pyrochlore Gd$_2$Sn$_2$O$_7$ | PBEsol | largest local magnetic moment (spin contribution): 6.858 Bohr magnetons; vs expt.: ordered moment 6 μB (pyrochlore, for Gd, 0.1 K, powder neutron diffraction)
CeNiAl$_4$ in Cmcm, No. 63 | LDA (remark: doubtful: it includes the strain energy of another functional's geometry) | formation energy: -0.52 eV/atom
Pt$_2$B in P6$_3$/mmc, No. 194, Pt-site Co, 1 in every 16 substituted | rVV10 | density of states within about 0.4 eV of the Fermi energy: 0.569 states/eV per atom | electron spin polarization in an energy window around E$_F$: -11.32 % | largest local magnetic moment (spin contribution): 1.321 Bohr magnetons
NbVB2 in I41md | r2SCAN+D3(BJ) (remark: doubtful: it includes the strain energy of another functional's geometry) | mixing enthalpy with respect to I41/amd VB and I41/amd NbB: 54.20 meV per atom
BaScAuTe$_3$(1 1 0) surface in P2$_1$/m, No. 11, 11.5 Å thick film | LDA | theoretical band gap: 0.84 eV
Sc$_6$AlSn in P4/mmm, No. 123, neutral Al on the Sc site (next to 8 Sc and 4 Sn), 32-atom host supercell, chemical potentials taken from the elemental phases | r2SCAN+SOC (remark: doubtful: it includes the strain energy of another functional's geometry) | defect formation energy: -0.30 eV
Ga2Al4N5P in P3m1, neutral P-on-Al antisite (site 4 of 4), 36-atom cell | BLYP | density of states within about 0.4 eV of the Fermi energy: 0.060 states/eV per atom
Y3Co2Ni in P4/mmm, (110) surface, 7.0 Å film | HSE06 | theoretical band gap: 0.00 eV
MgPd$_8$(1 0 0) surface in I4/mmm, No. 139, 16.5 Å thick film | r2SCAN+SOC (remark: doubtful: it includes the strain energy of another functional's geometry) | surface energy per unit area: 1.82 J m⁻²
Pd$_3$AuP$_8$ in R$\bar{3}$, No. 148, neutral interstitial B, supercell size: 24 atoms | BEEF-vdW | density of states within about 0.4 eV of the Fermi energy: 0.356 states/eV per atom
CaIrGa$_4$(0 0 1) surface in Pmma, No. 51, 6.9 Å thick film | r2SCAN+SOC | WF: 3.44 eV
Ba$_3$RhC$_3$N$_3$(0001) surface in P6$_3$/m, No. 176, 11.5 Å thick film | vdW-DF-cx (remark: doubtful: it includes the strain energy of another functional's geometry) | surface energy per unit area: 0.77 J m⁻²
Cu$_2$RuPtZn in C2, No. 5 | HSE06 | density of states within about 0.4 eV of the Fermi energy: 0.551 states/eV per atom | mixing enthalpy with respect to C2/c Cu$_3$PtZn and C2/c Ru$_3$PtZn: 162.7 meV per atom
Ga$_4$NP$_2$As in P$\bar{4}$m2, No. 115, neutral Ga on the As site, 32-atom host supercell, chemical potentials taken from the elemental phases | SevenNet-l3i5+D3(BJ) (machine-learned potential) | defect formation energy: 1.09 eV
AsP3 in R3 | PBEsol | B$_0$: 42 GPa
La$_2$Au$_4$CuGa$_3$ in P$\bar{4}$m2, No. 115, Au-site Co (site 2 of 3), 1 in every 16 substituted | r2SCAN (remark: doubtful) | largest local magnetic moment (spin contribution): 1.563 Bohr magnetons
Cr$_2$RhN in R3m, No. 160 | r2SCAN+rVV10 | average volume per atom: 10.3 Å3/atom
CaIrGaAl in R3m, (11-20) surface, 8.5 Å film | BEEF-vdW (remark: doubtful: it includes the strain energy of another functional's geometry) | surface energy per unit area: 1.19 J m⁻²
CaPbF6 in Fm-3m | r2SCAN | a: 8.622 Å; vs expt.: a = 8.476 Å (diffraction)
HfZrPt$_2$GaBi in I$\bar{4}$, No. 82 | HSE06 | formation energy: -1.04 eV/atom
Mg$_2$Sc$_3$Pt$_3$ in P6$_3$/mcm, No. 193 | r2SCAN | a: 7.997 Å | lattice constant c: 5.473 Å
Pd3Au7 in C2/m, Pt substituting for Au (site 3 of 4), 14.3% Pt | r2SCAN | density of states within about 0.4 eV of the Fermi energy: 0.545 states/eV per atom
V$_9$Mo in C2/m, No. 12 | PET-MAD-S 1.6 (machine-learned potential) | B$_0$: 137 GPa
Hf$_2$RuAu$_6$ in C2/m, No. 12 | r2SCAN | minimum interatomic distance: 2.692 Å
Sn$_2$PtSe$_6$ in C2/m, No. 12, two-dimensional crystal, 1-layer | rVV10 | formation energy: -0.23 eV/atom
HgZn$_4$S$_2$Te$_3$ in Cm, No. 8 | LDA (remark: doubtful) | directional harmonic mean hole mass ⟨1/m$_h$*⟩⁻¹: 0.477 m_e
In2GaP2As in Cm, neutral In-on-Ga antisite (next to 3 As and 1 P), 36-atom cell | HSE06 | theoretical largest energy gap near the Fermi level: 1.213 eV | theoretical electronic gap between occupied and empty levels: 1.213 eV
W$_5$RuPt$_4$(1 1 0) surface in P4/mmm, No. 123, 7.7 Å thick film | HSE06 (remark: doubtful: it includes the strain energy of another functional's geometry) | surface energy per unit area: 3.05 J m⁻²
Pd$_2$Al(0 0 1) surface in I4/mmm, No. 139, 14.8 Å thick film | r2SCAN | WF: 4.71 eV
Fe3Al2B2 in Cmmm, (110) surface, 11.4 Å film | HISS (remark: doubtful: it includes the strain energy of another functional's geometry) | surface energy per unit area: 2.05 J m⁻²
Sc$_3$NiZn$_2$ in C2/m, No. 12, Ni-site Pd, 1 in every 4 substituted | HSE06 | substitution energy: -1.16 eV
TiAu$_4$ in C2/m, No. 12, Ti-site Ni, 1 in every 6 substituted | BEEF-vdW | density of states within about 0.4 eV of the Fermi energy: 0.616 states/eV per atom